- Ru2SiGe (space group R-3m), 4 + 4 superlattice: DFT (PBEsol) volume 13 Å³ per atom
- ZrTiGe (space group P4/nmm): WC density of states within about 0.4 eV of the Fermi level 0.835 states/eV per atom
- BaPdRuSi2 (space group I-4m2): rSCAN density of states within about 0.4 eV of the Fermi level 0.331 states/eV per atom
- TiGeO4 (space group Cmmm), 1/1 superlattice: DFT (PBEsol) median energy of the optical transitions 6.540 eV
- FeNiGe2 (space group P6/mmm), 1 + 1 superlattice: DFT (PBEsol) density of states within about 0.4 eV of the Fermi level 0.759 states/eV per atom, spin polarisation near the Fermi level -29.18 %, largest spin moment on one atom 1.306 μB
- Ni2MnFe (space group Pmma), 2/2 superlattice: PET-OMat-S (machine-learned potential) (remark: not the ground state; doubtful: it relaxed to a cell whose proportions differ from the given one's by over 8%) shear modulus (Hill average) 60.57 GPa, Young's modulus (Hill average) 156.3 GPa, Poisson's ratio (Hill average) 0.290, longitudinal speed of sound in a polycrystal 5.026 km/s, transverse speed of sound in a polycrystal 2.733 km/s, elastic Debye temperature 400.1 K
- SrMgO4 (space group C2): DFT (PBEsol) electron effective mass 1.33 electron masses
- zinc-blende ScN (space group F-43m): B1WC volume 14 Å³ per atom; vs experiment: ScN (Fm-3m): volume 11.39 Å³/atom (diffraction)
- ordered Sc0.25Ga0.25In0.25Al0.25N (space group P1), 2/2 superlattice: DFT-LDA (remark: doubtful: it includes the strain energy of another functional's geometry) formation energy -1.3 eV per atom
- Mn2Ir5Rh5 (space group Pmmm), 1/1 superlattice: DFT (PBEsol) formation energy -0.1 eV per atom
- Zr2PtCo3Si4 (space group P-4m2): DFT (PBEsol) density of states within about 0.4 eV of the Fermi level 0.503 states/eV per atom
- Ir3Co (space group I4/mmm): MACE-MPA-0 (machine-learned potential) formation energy 0.0 eV per atom
- Co2PtAl3 (space group P4/mmm): SevenNet-0 (machine-learned potential) (remark: doubtful: it relaxed to a cell whose proportions differ from the given one's by over 8%) bulk modulus 179 GPa
- ordered Al0.5Ga0.5N (space group P3m1), 3/3 superlattice: DFT-LDA hole mass (harmonic mean over directions) 0.692 m_e
- ordered CuAl0.5Ga0.5O2 (space group P2/m), 1/1 superlattice: r2SCAN meta-GGA volume 10 Å³ per atom
- Ti2AgAu (space group Pmm2), 1/1 superlattice: MS2 magnetic moment 0.6 μB per atom
- K6OSe2 (space group P-3m1): DFT (PBEsol) onset of strong absorption (10 per μm) 2.931 eV, reflectance at 589 nm 14.83 %, refractive index at 589 nm 2.244, extinction coefficient at 589 nm 0.119, refractive index at 193 nm 1.150, extinction coefficient at 193 nm 1.294
- TaMoRhCu5 (space group Cm), 2 + 2 superlattice: r2SCAN meta-GGA mean distance from Mo to its 12 nearest neighbours 2.657 Å, mean distance from Ta to its 12 nearest neighbours 2.668 Å
- Co2NiCuIn4 (space group Pmm2): SevenNet-0 (machine-learned potential) bulk modulus 118 GPa
- YSc2Pd3 (space group P4/mmm): DFT (PBEsol) volume 18 Å³ per atom
- Hf4CN2 (space group I-4m2): LDA+SOC (remark: doubtful: it includes the strain energy of another functional's geometry) formation energy -1.5 eV per atom
- SrAlBi2 (space group P4/mmm): PET-MAD-S 1.6 (machine-learned potential) bulk modulus 40 GPa
- YSn (space group Cmcm): MACE-MPA-0 (machine-learned potential) volume 28 Å³ per atom
- Sr2Pt6BC (space group P4mm), 2/2 superlattice: DFT (PBEsol) density of states within about 0.4 eV of the Fermi level 0.280 states/eV per atom